DFT results

Within r²SCAN, Zr6Ni7Al16 [Fm-3m] is found to have an interband ε2 at 0.5 eV of 41, an interband ε2 at 0.75 eV of 30, an interband ε2 at 1 eV of 20, an interband ε2 at 1.25 eV of 27, an interband ε2 at 1.5 eV of 29 and an interband ε2 at 2 eV of 26. ZnSiF6 [R-3] was studied in r²SCAN, where its hole effective mass mh* in the (001) plane equals 4.6 mₑ and its hole effective mass along [001] equals 5.5 mₑ. Within HSE06, Rb3NiO3 [C2/m, #12] is found to have a calculated min. direct gap of 2.93 eV. Within r²SCAN, Sc3Mg2Zr2 [Cmmm, #65] is found to have a first-neighbor distance r(Zr–Zr) of 2.75 Å, a first-neighbor distance r(Mg–Mg) of 3.12 Å and a first-neighbor distance r(Sc–Sc) of 3.14 Å. Within r²SCAN, BaCaZn [I4mm, #107] is found to have a minimum calcium–zinc bond distance d_min of 3.18 Å and a minimum barium–zinc bond distance d_min of 3.49 Å. Within r²SCAN, Rb2XeF8 [Imm2] is found to have an average Bader volume of Rb of 26.6 Å³, an average Bader volume of Xe of 10.6 Å³ and an average Bader volume of F of 15.4 Å³. Cs2Li2SiS4 [P-1] was studied in r2SCAN+rVV10, where its cell volume per atom equals 25.9 Å^3/atom. Within r²SCAN, Hf2Fe3Co [R-3m, #166] is found to have an interband ε2 at 0.5 eV of 47, an interband ε2 at 0.75 eV of 37, an interband ε2 at 1 eV of 27, an interband ε2 at 1.25 eV of 31, an interband ε2 at 1.5 eV of 35 and an interband ε2 at 2 eV of 30. Sc3Ir2Cu [P4/mmm] was studied in r²SCAN, where its electronic density of states at the Fermi level N(EF) equals 0.40 per eV per atom. Within r²SCAN, Ta6W3Ru [P2_1/m, #11] is found to have a Vzz(Ru) of -1.18 ×10²¹ V/m², a Ru quadrupolar asymmetry parameter ηQ of 0.59, a Ru quadrupolar coupling magnitude of 13.1 MHz and a highest nuclear quadrupole resonance frequency of ruthenium of 3.72 MHz. NiIr4CuGa2 [P4/mmm, #123] was studied in r²SCAN, where its calculated Eg (with SOC) equals 0.00 eV. Within r2SCAN+rVV10, C5H5N6NaO [P2_1/c, #14] is found to have a cell volume per atom of 10.0 Å^3/atom. Experiment gives it a volume of 10.43 Å³/atom (100 K, diffraction).